Simulation summary

CdMn2SnO6 in R3, on the lattice of ZnMn2SnO6 by DFT-HSE06 → highest spin moment of any atom 4.266 μB
BaRuAsO6 in P312, No. 149 by DFT-HSE06 (remark: not the ground state) → highest spin moment of any atom 1.795 μB
Fr2MoOI5 in I4mm, -4.5% uniaxial strain along [110], other dimensions held by DFT-r2SCAN (remark: not the ground state) → highest spin moment of any atom 0.461 μB, strain-induced change in total energy 4.078 meV per atom, tension-positive uniaxial stress -0.685 GPa
TbSF in P4/nmm by PBEsol+U → highest spin moment of any atom 5.939 μB
ErWO4 in Cmmm, No. 65 by DFT-HSE06 → highest spin moment of any atom 2.959 μB
DyVO4 in I41/amd by TASK → highest spin moment of any atom 4.825 μB; vs expt.: ordered moment = 9 μB (for Dy, 1.85 K)
MnGa2SO3 in P1, No. 1 by DFT-r2SCAN (remark: not the ground state; doubtful: two programs disagree under PBEsol) → highest spin moment of any atom 4.218 μB
Rb2NiBr5 in I4mm, No. 107 by MS1 → highest spin moment of any atom 0.952 μB
CaMn2Bi2 in P-3m1, No. 164 by HISS (remark: not the ground state) → highest spin moment of any atom 4.781 μB; vs expt.: ordered moment = 3.85 μB (trigonal CaAl2Si2-type, for Mn, neutron diffraction)
CuC4N2H4Cl2 in C2/m, No. 12 by r2SCAN+D3(BJ) → highest spin moment of any atom 0.608 μB
Ba2LaRuO6 in R-3, No. 148 by DFT-HSE06 (remark: not the ground state) → highest spin moment of any atom 1.887 μB; vs expt.: Ba2LaRuO6 (P-1): ordered moment = 1.96 μB (powder, for Ru, neutron diffraction)
Ru4S3OCl4 in P3m1, No. 156 by DFT-HSE06 (remark: doubtful) → highest spin moment of any atom 0.821 μB
CoIrF6 in R-3, at 3 GPa by HISS → highest spin moment of any atom 2.749 μB
Gd3Rb2TlS6 in C2/m by LDA+U → highest spin moment of any atom 6.877 μB
Cu2CoI4 in I-42m, No. 121 by WC → highest spin moment of any atom 2.016 μB
PbMn2O6 in P-31m, No. 162 by PBEsol+U+SOC (remark: not the ground state) → highest spin moment of any atom 3.006 μB, maximum absolute local orbital moment 0.024 μB
Ba2LaFeO6 in Fm-3m, No. 225 by AM05 (remark: not the ground state) → highest spin moment of any atom 2.354 μB
LiFeF6 in P312, No. 149 by DFT-r2SCAN (remark: doubtful: two programs disagree under PBEsol) → highest spin moment of any atom 2.380 μB
NbVCN in P-6m2, No. 187 by HSE12s → highest spin moment of any atom 1.488 μB
VCdI4 in C2/m, No. 12 by DFT (LDA) → highest spin moment of any atom 2.561 μB
CrTiSi3C5 in P3m1, No. 156, biaxial ε∥ = +0.5%, (0001) plane by r2SCAN+rVV10 → highest spin moment of any atom 1.813 μB, strain-induced change in total energy 0.795 meV per atom, average in-plane normal stress (+ tensile, − compressive) 2.290 GPa
stannite CuMn2InSe4 by DFT-PBEsol → highest spin moment of any atom 4.001 μB
NaGaVO4 in I-4 by OFR2 → highest spin moment of any atom 0.908 μB
Ba2RuAlO6 in Fm-3m by v2-sregTM (remark: not the ground state) → highest spin moment of any atom 1.829 μB
Co2P2O7 in C2/m by SCAN+rVV10 → highest spin moment of any atom 2.745 μB
ZnRhF6 in R-3, +0.8% biaxial strain in the (0001) plane by DFT-r2SCAN → highest spin moment of any atom 0.641 μB, strain-induced change in total energy 0.201 meV per atom, average in-plane normal stress (+ tensile, − compressive) 0.327 GPa
BaCrF6 in R-3m, +0.5% biaxial strain in the (0001) plane by r2SCAN+rVV10 → highest spin moment of any atom 1.780 μB, strain-induced change in total energy 0.345 meV per atom, average in-plane normal stress (+ tensile, − compressive) 0.725 GPa
alpha-BiFeO3, biaxial ε∥ = -3%, (0001) plane by DFT-r2SCAN → highest spin moment of any atom 3.851 μB, strain-induced change in total energy 23.30 meV per atom, average in-plane normal stress (+ tensile, − compressive) -10.39 GPa; vs expt.: BiFeO3 (R3c): ordered moment = 3.9 μB (for Fe, give or take 0.2, including the spin that spreads onto neighbouring oxygen, at 5 K, by inelastic neutron scattering, on a single crystal)
NiPtF6 in R-3, No. 148 by TASK → highest spin moment of any atom 1.781 μB
FeAsF6 in R-3 by DFT-HSE06 (remark: not the ground state) → highest spin moment of any atom 4.265 μB
CdMnTe2 in Pmm2, No. 25, keeping the CdZnTe2 lattice by DFT-r2SCAN → highest spin moment of any atom 4.554 μB
FeO2 in P4_2nm, No. 102, under uniaxial strain of +1.6% in the [100] direction by PBE0 → highest spin moment of any atom 1.877 μB